Computed values

crystal	symmetry	case	expt.	theory	remark	result
GeSi9	R3m, no. 160	Si-site As (AsSi) (site 4 of 9), 1 out of 27	-	LDA	doubtful: it includes the strain energy of another functional's geometry	substitution energy 0.5 eV
Ti2N	I41/amd, no. 141	(001) facet, 6.5 Å slab	-	RPBE	-	electron work function 3.4 eV
ScGa2AlN4	P2/m, no. 10	-	-	PBEsol	-	static εr 46
Sr3Ca3Au2Hg2	Amm2, no. 38	-	-	PBEsol	-	cell volume per atom 30 Å3/atom
Al3GaO6	Cm	-	Al3GaO6 (alloy, R-3c): band gap 7.88 eV (film, XPS energy-loss onset)	PBE+D3	-	computed largest energy gap near the Fermi level 3.911 eV; computed energy separation between the highest filled and lowest empty states 3.911 eV
TaWN2	P3m1, no. 156	(11-20) facet, 9.1 Å slab	-	PBEsol	-	electron work function 4.2 eV
L10 AuCu	-	(110) facet, 8.1 Å slab	-	PBE	-	electron work function 4.9 eV
fcc Ni	-	(001) facet, 5.2 Å slab	-	PBE	-	magnetic moment 0.7 Bohr magnetons per atom